Compound, Symmetry, System, lab value, Functional, Remark, Result
CuFeN, "P4/nmm, No. 129", 12 GPa, -, HISS, doubtful, lowest zone-center optical phonon frequency (negative if imaginary) 93.45 cm⁻¹
HgPdTl2Cl6, "C2/m, No. 12", strained +3% in shear between [001] and [010], -, r²SCAN, -, lowest zone-center optical phonon frequency (negative if imaginary) 27.14 cm⁻¹; average high-frequency dielectric constant 4.030; zero-frequency electronic refractive index (directional average) 2.007
AlZr2HfC4, "Pmmm, No. 47", -, -, r²SCAN-L, doubtful: it includes the strain energy of another functional's geometry, formation energy per atom -0.56 eV atom⁻¹
ZnHgCd2Se4, "P3m1, No. 156", -, -, r²SCAN, -, electron effective mass 0.06 mₑ
Ti4Si3Ge, "Cm, No. 8", -, -, PBEsol, -, "average DOS within approximately ±0.4 eV of the Fermi level 0.469 states/eV per atom; G_VRH 92.75 GPa; Young's modulus (Voigt–Reuss–Hill average) 231.0 GPa; highest zone-center phonon frequency of the computed cell 448.5 cm⁻¹; E_mix (ref. TiSi and TiGe, both Cmcm) 7.211 meV atom⁻¹; ν_H 0.245"
Ru2Ni2LaBaGe4, "C222, No. 21", -, -, HSE06, -, formation energy per atom -0.59 eV atom⁻¹
TaTe4, P4/mcc, +1.12% shear strain between [110] and [001], -, optB88-vdW, -, strain energy 0.135 meV atom⁻¹; shear stress τ 0.131 GPa
GaSrH5, "F-43m, No. 216", -, -, r²SCAN, without LO-TO splitting, top zone-centre optical mode 1904 cm⁻¹
NbKS2, "P-6m2, No. 187", -, NbKS2 (P63/mmc): volume 19.65 Å³/atom (diffraction), MACE-MPA-0+D3(BJ) (machine-learned potential), -, V/N 19.7 A^3/atom
Y3IrPd2Al3, P-62m, -, -, r²SCAN, -, V/N 19.7 A^3/atom
PbSn2Fe3, "Amm2, No. 38", -, -, r²SCAN, -, mass density 8.853 g/cc; mean distance to the closest neighbouring atom 2.663 angstrom; mean bond length at the Sn site for 6-fold coordination 2.714 angstrom; mean bond length at the Pb site for 6-fold coordination 2.810 angstrom
Al3CuNbTa, "R3m, No. 160", +2% [1-100] uniaxial strain, -, vdW-DF3-opt2, -, calculated energy band gap 0.00 eV
RhIrCaO6, "P312, No. 149", -, -, PBEsol, -, magnetic moment 0.22 μ_B/atom
HfSi2C3, "Imm2, No. 44", -, -, r²SCAN, -, mass density 6.236 g/cc; mean distance to the closest neighbouring atom 1.928 angstrom; a-axis lattice constant 3.207 angstrom; unit-cell edge length b 9.864 angstrom; length of lattice vector c 4.558 angstrom; average nearest-neighbor distance at the 4-coordinate Hf site 2.159 angstrom
CsRbCaCl4, I4mm, +2.4% biaxial strain in the (001) plane, -, LDA, -, strain energy 6.370 meV atom⁻¹; average of the two in-plane principal stresses (tension taken as positive) 1.276 GPa
Ga2PSb, "R3m, No. 160", at the lattice parameters of In2PSb, -, PBEsol, -, lowest zone-center optical phonon frequency (negative if imaginary) 43.16 cm⁻¹
ZnMgTe2, "R3m, No. 160", -, -, r²SCAN, -, orientation-averaged phonon thermal conductivity at 300 K 9.675 W m-1 K-1; basal-plane (⊥ c) lattice thermal conductivity at T = 300 K 9.900 W m-1 K-1; c-axis component of the lattice thermal conductivity tensor at 300 K 9.226 W m-1 K-1; directionally averaged lattice thermal conductivity at 300 K without isotope scattering 10.07 W m-1 K-1
CoRhAs2, Pmn21, -, -, r²SCAN, -, formation energy per atom -0.32 eV atom⁻¹
Ti2S3Se, "Pm, No. 6", -, -, LDA, doubtful: it includes the strain energy of another functional's geometry, formation energy per atom -1.36 eV atom⁻¹
SiSSe, "I212121, No. 24", -, -, r²SCAN, -, V/N 24.4 A^3/atom
MoW2NbC4, "Cmm2, No. 35", -, -, PBEsol, -, formation energy per atom -0.23 eV atom⁻¹
ZnTi3, "I4/mmm, No. 139", -, -, HSE06, -, V/N 16.2 A^3/atom
C49 zirconium disilicide, -, 9 GPa, -, r²SCAN, -, average DOS within approximately ±0.2 eV of the Fermi level 0.189 states/eV per atom
Ag4TiSc, "P4/mmm, No. 123", -, -, HSE06, -, calculated energy band gap 0.00 eV